First-principles data

SG4 run on YCo2Si2 [I4/mmm], on the lattice of CaCo2Si2 finished: theoretical band gap = 0.00 eV
MACE-MPA-0 (machine-learned potential) run on AgAuCuPSe4 [I-4] (remark: doubtful: the cell and its end members may not have kept one structure) finished: energy of mixing from Ag2CuPSe4 and Au2CuPSe4 in the I-4 structure = -4.622 meV/atom
PBEsol run on intermetallic ScPt2Zn3 [P6/mmm], +1% biaxial strain in the (0001) plane finished: volume = 16.1 Å³ per atom
r2SCAN run on silver gallium ditelluride [I-42d], -3% biaxial strain in the (110) plane (remark: without LO-TO splitting) finished: top optical phonon = 213 cm⁻¹
r2SCAN run on intermetallic CdRh2Zn [Fm-3m] (remark: without LO-TO splitting) finished: top optical phonon = 213 cm⁻¹
LDA run on Ta2VSiC4 [P3m1], on the lattice of Ta2NbSiC4 finished: density of states within about 0.2 eV of the Fermi level = 0.595 states/eV per atom
PBEsol run on MgV2O6 [C2/m], +1.6% biaxial strain in the (001) plane (remark: doubtful: this method may have relaxed the cell to another structure than the given one) finished: volume = 13.4 Å³ per atom [experiment: unstrained MgV2O6 (C2/m): volume = 11.28 Å³/atom (diffraction)]
WC run on SrYSi4 [I-4m2] finished: density of states within about 0.2 eV of the Fermi level = 0.359 states/eV per atom
PBEsol run on GaAlTe3 (gallium aluminum telluride) [R32] finished: elastic constant C33 = 91.61 GPa, elastic constant C44 = 11.78 GPa, Poisson's ratio (Hill average) = 0.365, longitudinal speed of sound in a polycrystal = 3.631 km/s, transverse speed of sound in a polycrystal = 1.672 km/s, elastic Debye temperature = 187.2 K
PET-OMAD-S (machine-learned potential) run on intermetallic NbGa [Cmcm] finished: shear modulus (Hill average) = 69.92 GPa, Young's modulus (Hill average) = 182.3 GPa, Poisson's ratio (Hill average) = 0.303, longitudinal speed of sound in a polycrystal = 5.455 km/s, transverse speed of sound in a polycrystal = 2.898 km/s, elastic Debye temperature = 380.9 K
HSE06 run on intermetallic InGa [P4/mmm] finished: theoretical band gap = 0.00 eV
PBEsol run on Ga3B4P7 [I-4m2], -1% biaxial strain in the (100) plane finished: energy relative to the unstrained cell = 2.800 meV/atom, mean in-plane stress, positive in tension = -3.053 GPa
HSE06 run on intermetallic LaIrAl3 [I4mm] finished: elastic constant C33 = 159.6 GPa, elastic constant C44 = 37.21 GPa, Poisson's ratio (Hill average) = 0.329, longitudinal speed of sound in a polycrystal = 4.593 km/s, transverse speed of sound in a polycrystal = 2.319 km/s, elastic Debye temperature = 284.1 K
r2SCAN+D3(BJ)-ATM run on ZnCdH2O2F2 [Pm] finished: static permittivity = 8.9
mBEEF run on LaIr2Zn2B (lanthanum iridium zinc boride) [P4/mmm] finished: volume = 16.2 Å³ per atom
HSE06 run on Rb3K3Te2F2 [Fmmm] (remark: doubtful: it includes the strain energy of another functional's geometry) finished: energy of mixing from Rb3TeF and K3TeF in the Pm-3m structure = 7.901 meV/atom